Calculated properties

B2 PdCu (Pm-3m)
functional: GGA-PBEsol
formation energy: -0.11 eV/atom
measured: formation enthalpy -25.3 kJ/mol